DFT results

formula	space group	case	theory	result	lab value
Al1 Ga1 N2	R3m	+1% (11$\bar{2}$0) biaxial strain	DFT-PBEsol	lattice constant a 3.158 Å; lattice constant c 15.52 Å; density 4.669 g/cm³; mean distance to the nearest neighbour 1.915 Å; shortest distance from N to its first shell of neighbours 1.902 Å; longest distance from N to its first shell of neighbours 1.971 Å	-
Mn2 Se1 Te1	P$\bar{6}$m2	-0.5% (11$\bar{2}$0) biaxial strain	DFT-PBE	lattice constant a 3.911 Å; lattice constant c 6.307 Å; density 6.262 g/cm³; mean distance to the nearest neighbour 2.719 Å; shortest distance from Te to its first shell of neighbours 2.819 Å; longest distance from Te to its first shell of neighbours 2.826 Å	-
YLuAl2O6	P-3m1	+2% biaxial strain in the (0001) plane	DFT-PBE	lattice constant a 3.487 Å; lattice constant c 11.25 Å; density 5.801 g/cm³; mean distance to the nearest neighbour 1.939 Å; shortest distance from O to its first shell of neighbours 1.808 Å; longest distance from O to its first shell of neighbours 2.013 Å	-
HfZrCl8	P2	-	PBE+D3(BJ)	lattice constant a 6.191 Å; lattice constant b 7.372 Å; lattice constant c 6.307 Å; density 3.370 g/cm³; mean distance to the nearest neighbour 2.388 Å; β of the conventional cell 108.7 °	-
ε-Cu$_{3}$Sn	Pmmn	+3.6% (001) biaxial strain	DFT-PBEsol	lattice constant a 4.417 Å; lattice constant b 5.640 Å; lattice constant c 4.561 Å; density 9.043 g/cm³; mean distance to the nearest neighbour 2.591 Å; shortest distance from Sn to its first shell of neighbours 2.669 Å	Cu3Sn (Pmmn): a = 4.32, b = 5.49, c = 4.74 Å (diffraction, on the paper's own axes); unstrained Cu3Sn (orthorhombic Cu3Ti type, Pmmn): density = 8.9 g/cm³
2H-CuScO$_{2}$	-	-3% (0001) biaxial strain	DFT-PBEsol	lattice constant a 3.103 Å; lattice constant c 11.49 Å; density 4.867 g/cm³; mean distance to the nearest neighbour 1.885 Å; shortest distance from Sc to its first shell of neighbours 2.079 Å; longest distance from Sc to its first shell of neighbours 2.079 Å	unstrained CuScO2 (P63/mmc): a = 3.219, c = 11.404 Å (300 K, diffraction)
Ge3 Si5	Amm2	+2% (100) biaxial strain	DFT-PBEsol	lattice constant a 3.868 Å; lattice constant b 7.953 Å; lattice constant c 11.23 Å; density 3.443 g/cm³; mean distance to the nearest neighbour 2.394 Å; shortest distance from Ge to its first shell of neighbours 2.402 Å	-
Mo1 Se1 Te1	P6$_{3}$mc	-	r²SCAN+rVV10	lattice constant a 3.426 Å; lattice constant c 13.60 Å; density 7.265 g/cm³; mean distance to the nearest neighbour 2.602 Å	-
Ir6 Nb1 W1	P$\bar{6}$m2	-	DFT-PBEsol	lattice constant a 5.502 Å; lattice constant c 4.402 Å; density 20.58 g/cm³; mean distance to the nearest neighbour 2.710 Å; shortest distance from Ir to its first shell of neighbours 2.705 Å; longest distance from Ir to its first shell of neighbours 2.797 Å	-
HfWTi2O8	Cmmm	-	DFT (r2SCAN)	lattice constant a 6.607 Å; lattice constant b 6.670 Å; lattice constant c 6.099 Å; density 7.242 g/cm³; mean distance to the nearest neighbour 1.982 Å; shortest distance from O to its first shell of neighbours 1.965 Å	-
TaMoS2Se2	P-6m2	-	PBE+D3(BJ)	lattice constant a 3.289 Å; lattice constant c 12.31 Å; density 7.184 g/cm³; mean distance to the nearest neighbour 2.496 Å; shortest distance from Mo to its first shell of neighbours 2.529 Å; longest distance from Mo to its first shell of neighbours 2.529 Å	-
Br8 Cd1 Li3 Na3	C2/m	-1.5% (100) biaxial strain	DFT-PBEsol	lattice constant a 11.37 Å; lattice constant b 11.22 Å; lattice constant c 7.855 Å; density 3.850 g/cm³; mean distance to the nearest neighbour 2.771 Å; shortest distance from Li to its first shell of neighbours 2.727 Å	-